Formula & Space group & System & Theory & Remark & Work function Φ [eV] & experiment \\
\hline
LaSe & - & (110) surface slab, thickness ≈ 8 Å, Pb substituted for the outermost La & DFT (LDA) & - & 3.92 & - \\
AuCuSn$_{2}$(11$\bar{2}$0) surface & P$\bar{3}$m1 & 8.5 Å thick & DFT (PBEsol) & - & 4.56 & - \\
PtCu5 & Cmmm & (010) surface, 16.1 Å film & DFT (r2SCAN) & - & 4.54 & - \\
L12 TiPt$_{3}$(111) surface & - & 13.5 Å thick & DFT (PBEsol) & - & 5.31 & work function = 5.02 eV (single crystal, (111) face, ultraviolet photoelectron spectroscopy) \\
body-centered tetragonal In(101) surface & - & 8.3 Å thick & DFT (PBE) & - & 3.89 & In (tetragonal, I4/mmm): work function = 4.12 eV \\
Y$_{2}$AlSnGe$_{2}$ & - & (100) surface slab, approximately 10 Å thick, indexed in the ordered unit cell, with Lu on the outermost Y sites & DFT (r2SCAN) & - & 3.60 & - \\
IrCuAl2 & - & (110) film, about 8 Å thick, with Co for the outermost Al & DFT (PBEsol) & - & 5.03 & - \\
Ta4N5 & I4/m & (001) surface, 6.4 Å film & DFT (PBE) & - & 2.84 & - \\
NiSi$_{2}$(110) surface & Fm$\bar{3}$m & 5.8 Å thick & DFT (PBE) & - & 4.98 & NiSi2 (Fm-3m): work function = 5.03 eV \\
PtTe & R-3m & sheet, 2 layers & DFT (LDA) & - & 4.76 & - \\
CoAsP(100) surface & P2$_{1}$ & 5.2 Å thick & DFT (PBE) & - & 4.69 & - \\
VNbO$_{4}$(100) surface & P$\bar{4}$2$_{1}$m & 4.7 Å thick & DFT (PBEsol) & - & 5.06 & - \\
GeS & - & I$_{\mathrm{S}}$ in a sheet, 1/16 substitution & LAK & - & 3.30 & - \\
TiMoSi$_{4}$(110) surface & F222 & 6.1 Å thick & DFT (PBE) & - & 4.26 & - \\
Au2Cu & P-3m1 & (0001) surface, 6.7 Å film & DFT (r2SCAN) & - & 4.91 & - \\
Au & Fm-3m & (111) surface, 18.8 Å film & DFT (PBE) & - & 5.07 & work function = 5.31 eV (fcc, (111) face) \\
ordered Hf$_{0.5}$Zr$_{0.5}$(10$\bar{1}$0) surface & R$\bar{3}$m & 3.6 Å thick & DFT (PBE) & - & 3.26 & - \\
RuPb$_{2}$(100) surface & P4$_{2}$/mnm & 10.1 Å thick & DFT (PBEsol) & - & 3.96 & - \\
PdTa2TeS2Se3 & - & sheet & DFT (PBE) & doubtful & 4.95 & - \\
Ni$_{2}$InSb(100) surface & Pmn2$_{1}$ & 5.7 Å thick & DFT (PBE) & - & 4.48 & - \\
HfSeTe & - & sheet & RPBE & - & 4.56 & - \\
C40 TaSi$_{2}$(0001) surface & P6$_{2}$22 & 4.4 Å thick & DFT (PBE) & - & 4.35 & TaSi2 (P6222): work function = 4.71 eV (298 K) \\
CdO & Fm-3m & (110) surface, 8.3 Å film & DFT (PBEsol) & - & 4.94 & - \\
MgAg2 & Cmcm & (001) surface, 11.9 Å film & DFT (PBEsol) & doubtful: the k-mesh, or the interpolation on it, may be too coarse & 4.31 & - \\